B$_{40}$Be$_{9}$ (P1) | DFT-r2SCAN | density: 2.36 g/cm³ | energy above competing phases: 39 meV/atom | cohesive energy: 5.81 eV/atom
K3(CO3)F (#167) | PBE0 | energy of formation: -2.07 eV per atom
BrCl$_{4}$Rb$_{2}$Sb (Cm) | DFT-r2SCAN | electronic permittivity by r2SCAN: 3.05
VF$_{2}$ (vanadium difluoride) (Pbcn) | r2SCAN+U | volume: 12.3 Å³ per atom [lab value: VF2 (P42/mnm): volume = 12.44 Å³/atom (diffraction)]
BaMnSb2 (P4/nmm) | DFT-PBE | largest atomic moment: 3.78 μB | magnetisation: 0.00 T | size of the spin polarisation at Fermi level: 0.0 % | lead of parallel spins over the best other order: -377 meV per magnetic atom [lab value: BaMnSb2 (I4/mmm): ordered moment = 3.95 μB (for Mn, at 4 K, by neutron diffraction, on a single crystal)]
ReO3-type CaF$_{6}$Hf | DFT-r2SCAN | volume: 19.2 Å³ per atom
FeH$_{5}$Na$_{2}$ (Cm) | DFT-HSE06 | computed band gap: 2.62 eV
CsCuS (Pnma) | DFT-PBE | computed least direct gap: 1.66 eV
Mo$_{2}$O$_{6}$Pb (P4/mmm) | DFT-r2SCAN | net moment: 0.03 μB per atom
hcp hafnium metal | DFT-PBE | shear modulus: 56 GPa | Young's modulus: 143 GPa [lab value: shear modulus = 55.8 GPa (hcp), Young's modulus = 137 GPa (polycrystal, 298 K)]
Co$_{4}$P$_{3}$Y (P4/mmm) | DFT-r2SCAN | density: 6.80 g/cm³ | energy above competing phases: 45 meV/atom | cohesive energy: 4.92 eV/atom | states at Fermi level: 0.63 per eV per atom
LiMnS$_{2}$ (I-42d) | r2SCAN+rVV10 | largest atomic moment: 3.51 μB | magnetisation: 0.00 T | size of the spin polarisation at Fermi level: 0.0 % | lead of parallel spins over the best other order: -6.9 meV per magnetic atom
TlNdSe2 (R-3m) | HSE06+D3 | volume: 29.3 Å³ per atom
Cl$_{6}$Cs$_{2}$GeMn (Fm-3m) | DFT-r2SCAN | volume: 28.1 Å³ per atom
Cs$_{2}$I$_{6}$PbSn (P-3m1) | DFT-HSE06 | energy of formation: -1.07 eV per atom
Cl$_{4}$Cs$_{2}$Fe (Imma) | r2SCAN+U+rVV10 | largest atomic moment: 3.57 μB | magnetisation: 0.00 T | lead of parallel spins over the best other order: -2 meV per magnetic atom
CoO$_{4}$Ta (I4$_{1}$md) | DFT-HSE06 | computed least direct gap: 3.57 eV
Cs$_{2}$F$_{6}$KV (Fm-3m) | DFT-r2SCAN (remark: the magnetic order is undecided) | net moment: 0.20 μB per atom
Li$_{2}$MgSn$_{3}$Yb$_{3}$ (P-6m2) | DFT-r2SCAN | volume: 24.2 Å³ per atom
HMgRh (P4/mmm) | DFT-r2SCAN | energy of formation: -0.46 eV per atom
As$_{3}$Bi$_{5}$Te$_{3}$ (R3m) | r2SCAN+rVV10 | energy of formation: -0.12 eV per atom
LiTaNi2Sb2 (I-42d) | DFT-r2SCAN | net moment: 0.00 μB per atom
trigonal potassium germanium fluoride | DFT-PBE | energy of formation: -2.74 eV per atom [lab value: formation enthalpy = -2603 kJ/mol (298 K)]
T′-La$_{2}$O$_{4}$Pd (I4/mmm) | DFT-PBE | density: 7.03 g/cm³ | energy above competing phases: 58 meV/atom | cohesive energy: 6.08 eV/atom [lab value: density = 7.177 g/cm³ (powder, X-ray)]
AuLu$_{2}$NaO$_{4}$ (R-3m) | DFT-r2SCAN | energy of formation: -2.67 eV per atom
AsBiKNa (P2$_{1}$/c) | r2SCAN+rVV10 | density: 4.55 g/cm³ | energy above competing phases: 41 meV/atom | cohesive energy: 2.37 eV/atom
Fe$_{3}$O$_{4}$ (triiron tetraoxide) (Imma) | r2SCAN+U+rVV10 | largest atomic moment: 3.95 μB | magnetisation: 0.62 T | lead of parallel spins over the best other order: -197 meV per magnetic atom [lab value: Fe3O4 (Fd-3m): ordered moment = 3.82 μB (for Fe, A site, polarized neutron diffraction), saturation magnetisation = 0.603 T (bulk value)]
Ge$_{2}$Se$_{2}$Th$_{3}$ (I2$_{1}$3) | DFT-r2SCAN | volume: 25.5 Å³ per atom
Li$_{2}$SnF$_{6}$ (lithium hexafluorostannate) (P-31m) | r2SCAN+rVV10 | net moment: 0.00 μB per atom
BBe$_{2}$Co$_{4}$Si (I4/mmm) | DFT-r2SCAN | energy of formation: -0.27 eV per atom
EuNaO$_{6}$Ti$_{2}$ (R3) | DFT-r2SCAN | density: 5.02 g/cm³ | cohesive energy: 6.08 eV/atom
Sr2CrRuO6 (R-3), transition: Curie | r2SCAN linear response, mean field | mean-field Curie temperature by linear response: 766 K